MACE-MPA-0 (machine-learned potential) predicts that potassium sulphide (P6₃/mmc) has an average volume per atom of 29.7 Å³ per atom. In experiments on K2S (Fm-3m), the volume is 33.65 Å³/atom (diffraction).

DFT-PBE predicts that NaLiSbNbO6 (R3) has an a of 5.372 angstrom, a cell length c of 13.79 angstrom, a density of 4.922 g cm⁻³ and an average nearest-neighbor distance of 2.014 angstrom.